Calculated properties

orthorhombic barium orthosilicate, structure relaxed at the r²SCAN level by RPA -> formation energy -3.30 eV atom⁻¹; vs lab value: formation enthalpy -2287.8 kJ/mol (298 K)
rock-salt yttrium nitride [Fm-3m] by r²SCAN0 -> formation energy -1.98 eV atom⁻¹; vs lab value: formation enthalpy -301 kJ/mol (298 K)
CsPbI2Br [Pnma] by HSE06 hybrid DFT -> formation energy -1.24 eV atom⁻¹
orthorhombic iridium monosilicide by revTPSS -> formation energy -0.72 eV atom⁻¹; vs lab value: formation enthalpy -134 kJ/mol (298 K)
NaB3O5 [P21/c] by optB88-vdW -> formation energy -2.56 eV atom⁻¹; vs lab value: formation enthalpy -2299.1 kJ/mol (monoclinic, 298 K)
MnWO4 (manganese tungstate) [P2/c] by DFT (PBE) -> formation energy -1.96 eV atom⁻¹; vs lab value: formation enthalpy -1305 kJ/mol (monoclinic, 298 K)
Cd3As2 [I41/acd] by MS2 -> formation energy -0.05 eV atom⁻¹; vs lab value: formation enthalpy -10 kcal/mol (298 K)
euclase (BeAlSiO4(OH)) by HSEsol -> formation energy -2.77 eV atom⁻¹; vs lab value: formation enthalpy -2533 kJ/mol (euclase, 298 K)
Fe2P-type dinickel phosphide by r²SCAN+D3 -> formation energy -0.53 eV atom⁻¹; vs lab value: formation enthalpy -44 kcal/mol, or -0.636 eV/atom (298 K)
cubic mercuric fluoride by B3LYP -> formation energy -1.47 eV atom⁻¹; vs lab value: formation enthalpy -421 kJ/mol (cubic)
YAu3 [Pmmn] by B3LYP -> formation energy -0.81 eV atom⁻¹
PbB4O7 (lead tetraborate) [Pmn21] by HSE06 hybrid DFT -> formation energy -2.33 eV atom⁻¹; vs lab value: formation enthalpy -2858 kJ/mol (298 K)
orthorhombic holmium cobaltite by PBE0 -> formation energy -2.55 eV atom⁻¹
monoclinic HfO2 [P21/c] by r²SCANh -> formation energy -3.83 eV atom⁻¹; vs lab value: formation enthalpy -1145 kJ/mol (298 K, Barin thermochemical tables)
hexagonal tungsten carbide by BLYP -> formation energy -0.05 eV atom⁻¹; vs lab value: formation enthalpy -41 kJ/mol (hexagonal)
scheelite-type NaIO4 [I41/a] by r²SCAN, corrected for spin-orbit coupling -> formation energy -0.68 eV atom⁻¹; vs lab value: formation enthalpy -429.28 kJ/mol (298 K)
LuRh2 Laves phase by HSEsol -> formation energy -0.86 eV atom⁻¹
Sr2SnS3F2 [Pnma] by vdW-DF2 -> formation energy -2.40 eV atom⁻¹
inverse spinel magnesium ferrite [Imma] by r²SCAN+D4 -> formation energy -2.12 eV atom⁻¹; vs lab value: MgFe2O4 (alloy, Fd-3m): formation enthalpy -1441 kJ/mol (298.15 K, assessed experimental thermochemistry)
Zn2MoO4(SeO3) [P21] by revTPSS -> formation energy -1.41 eV atom⁻¹
gamma-germanium nitride [Fd-3m] by OFR2 -> formation energy -0.09 eV atom⁻¹; vs lab value: Ge3N4 (phase not stated): formation enthalpy -15.1 kcal/mol (298 K)
CuAl2-type iron digermanide by revPBE+D3 -> formation energy -0.21 eV atom⁻¹
Na2ZnGe2Se6 [I4/mcm] by r²SCAN+rVV10 -> formation energy -0.72 eV atom⁻¹
trirutile cobalt tantalate by r²SCAN+rVV10, corrected for spin-orbit coupling -> formation energy -2.73 eV atom⁻¹